Simulation summary

PET-OMat-S (machine-learned potential) predicts that alpha-CsSb (P212121) has a formation energy of -0.46 eV/atom. PBE+U predicts that NaCrRhO4 (Imma) has a formation energy of -1.80 eV/atom. PET-MAD-S 1.6 (machine-learned potential) gives Mo2NbN3 (P-3m1) a formation energy of -0.47 eV/atom. PET-OMat-S (machine-learned potential) predicts that Mg3Zn5Se2Te6 (R3m) has a formation energy of -0.68 eV/atom. r²SCAN+rVV10 predicts that In3PAs2 (P3m1) has a formation energy of -0.35 eV/atom. GGA-PBE predicts that CaF2 (Pnma) (remark: doubtful: it includes the strain energy of another functional's geometry) has a formation energy of -3.87 eV/atom. When CaF2 (Fm-3m) is measured, the formation enthalpy is -291.5 kcal/mol (298 K). LDA+SOC gives WReS3Se (P3m1) (remark: doubtful: it includes the strain energy of another functional's geometry) a formation energy of -0.64 eV/atom. GGA-PBE gives HfGeO4 (I4_1md) a formation energy of -2.43 eV/atom. GGA-PBEsol predicts that sillimanite (Al2SiO5) has a formation energy of -3.04 eV/atom. Experiment gives it a formation enthalpy of -2586.4 kJ/mol (sillimanite, 298 K). MACE-MPA-0 (machine-learned potential) predicts that full-Heusler CrRu2Al (remark: not the ground state) has a formation energy of -0.37 eV/atom. GGA-PBEsol gives Ca2PbTiO6 (I4/m) a formation energy of -2.48 eV/atom. PBE+D3(BJ) gives CdSnCu2Se4 (C2) a formation energy of -0.21 eV/atom. PET-OMat-S (machine-learned potential) gives ordered Sn0.5Ge0.25Si0.25 (Cm) a formation energy of 0.08 eV/atom. SCAN predicts that YReFe2Si2 (Cmmm) (remark: doubtful: it includes the strain energy of another functional's geometry) has a formation energy of -0.44 eV/atom. PBE+U gives AgNiPbO4 (Imma) a formation energy of -0.97 eV/atom. PET-MAD-S 1.6 (machine-learned potential) predicts that SbTaAs2F2 (P-6m2) (remark: doubtful: it includes the strain energy of another functional's geometry) has a formation energy of -0.73 eV/atom. rSCAN gives rutile IrO2 (remark: doubtful: it includes the strain energy of another functional's geometry) a formation energy of -0.97 eV/atom. In the lab, it shows a formation enthalpy of -242 kJ/mol, or -0.837 eV/atom. SevenNet-l3i5 (machine-learned potential) predicts that Sr2PbTiO6 (P4mm) has a formation energy of -2.38 eV/atom. vdW-DF-cx gives RhCo6 (Cmcm) (remark: doubtful: it includes the strain energy of another functional's geometry) a formation energy of 0.29 eV/atom. SevenNet-l3i5 (machine-learned potential) gives thorianite (ThO2) a formation energy of -3.90 eV/atom. Measurements on it find a formation enthalpy of -1221.7 kJ/mol (298 K). rVV10 predicts that TaWSe3Te (P3m1) has a formation energy of -0.46 eV/atom. rVV10 gives AlB5N6 (P-62m) a formation energy of -1.15 eV/atom. SevenNet-0 (machine-learned potential) predicts that B3N2P (Imm2) (remark: doubtful: it relaxed to a cell whose proportions differ from the given one's by over 8%) has a formation energy of -0.48 eV/atom. GGA-PBE gives TmAg2B2C (I4/mmm) a formation energy of -0.03 eV/atom. RPBE gives IrNiGe2 (Pmc2_1) (remark: doubtful: it includes the strain energy of another functional's geometry) a formation energy of -0.14 eV/atom. MACE-MPA-0 (machine-learned potential) predicts that InAl5PAs5 (Cm) has a formation energy of -0.45 eV/atom. MACE-MPA-0 (machine-learned potential) gives Ge2Bi2Te5 (Cm) a formation energy of -0.15 eV/atom. When Ge2Bi2Te5 (P-3m1) is measured, the formation enthalpy is -210 kJ/mol, or -0.2418 eV/atom (powder, 298 K, EMF of concentration cells). GGA-PBE gives Zr2Zn (I4/mmm) (remark: doubtful: it includes the strain energy of another functional's geometry) a formation energy of -0.20 eV/atom. GGA-PBEsol predicts that Ba3HfTi2O9 (P4mm) has a formation energy of -3.24 eV/atom. r²SCAN predicts that RuNiGe2 (P21) has a formation energy of -0.23 eV/atom. r²SCAN predicts that AuAgCd2 (Pmm2) (remark: doubtful: it includes the strain energy of another functional's geometry) has a formation energy of -0.14 eV/atom. r²SCAN predicts that CsSnI2Br (Imma) (C2/m order) (remark: doubtful: it includes the strain energy of another functional's geometry) has a formation energy of -1.28 eV/atom.